- In₃GaTe₄ (I422), uniaxial strain ∥ [001]: -2.4%, transverse dimensions constant: optB88-vdW energy relative to the unstrained cell 3.525 meV/atom, uniaxial stress, positive in tension -1.453 GPa
- LuF₃ (P-3m1): RPBE computed smallest direct gap 7.125 eV
- Y₂InGaO₆ (R3): WC computed smallest direct gap 2.921 eV
- Na₆S₅O (P3): MACE-MPA-0 (machine-learned potential) formation energy -0.9 eV per atom
- BSbO4 (P6422): PBEsol (remark: doubtful) hole mass (harmonic mean over directions) 2.596 m_e
- NiAs-type CrSb, FM: SCAN computed band gap 0.0 eV; vs observed: CrSb (P63/mmc): band gap = 0 eV (metallic, no gap)
- W₄S₅Se₃ (Pm), (001) biaxial strain, ε = +0.5%: GFN1-xTB (tight binding) energy relative to the unstrained cell 0.626 meV/atom, mean in-plane stress, positive in tension 1.119 GPa
- HfZr2TaSe8 (P2/m), -3.6% uniaxial strain along [001]: PBE+D3(BJ) density of states within about 0.4 eV of the Fermi level 0.289 states/eV per atom, energy relative to the unstrained cell 6.113 meV/atom, uniaxial stress, positive in tension -2.441 GPa
- BaRuO2Se (P4/mmm), at 15 GPa: PBE (remark: doubtful) largest spin moment on one atom 1.019 μB
- Zr₂CN (R-3m), (0001) biaxial strain, ε = +1.5%: PBE strain normal to the (0001) plane -0.884 %
- Ti₄AlN₃ (P6₃/mmc), (0001) biaxial strain, ε = +1%: PET-MAD-S 1.6 (machine-learned potential) energy relative to the unstrained cell 2.675 meV/atom, mean in-plane stress, positive in tension 3.746 GPa
- Sr₂ZrTiO₆ (I4/m): PBEsol (remark: doubtful) hole mass (harmonic mean over directions) 1.967 m_e
- ZrWSiN (R3m): r2SCAN computed band gap 0.0 eV
- NbZrSiO₆ (P3m1): MACE-MPA-0 (machine-learned potential) (remark: without LO-TO splitting) highest zone-center phonon 778 cm⁻¹
- InGaBi₂ (R3m): LAK computed band gap 0.0 eV
- LiCuH₂ (P4/mmm): vdW-DF density of states within about 0.2 eV of the Fermi level 0.127 states/eV per atom
- LiBe₂CdGe (P4/nmm): PET-OMAD-S (machine-learned potential) (remark: without LO-TO splitting) highest zone-center phonon 529 cm⁻¹
- InYAl₂N₄ (P-42m), (110) biaxial strain, ε = +0.5%: PBE hole mass (harmonic mean over directions) 1.405 m_e, energy relative to the unstrained cell 0.475 meV/atom, mean in-plane stress, positive in tension 1.423 GPa
- ReSTe (R3m): PBE+D3(BJ) density of states within about 0.2 eV of the Fermi level 0.750 states/eV per atom, mean Fermi velocity 3.196 10⁵ m/s
- Zr₃Cu₄Ge₂ (P-62m), uniaxial strain ∥ [1-100]: -1%: PBEsol computed band gap 0.0 eV
- TiHfN2 (P3m1), on the lattice of TiMoN2: r2SCAN computed band gap 0.0 eV
- GaAl3O6 (Cm): LDA hole mass (harmonic mean over directions) 0.753 m_e
- MoFeGa (I4mm), uniaxial strain ∥ [001]: +3.6%: PBEsol (remark: doubtful) mean transverse strain -1.417 %
- TiMo₃S₄Se₄ (Pmm2), (010) biaxial strain, ε = +2%: LDA energy relative to the unstrained cell 10.41 meV/atom, mean in-plane stress, positive in tension 4.520 GPa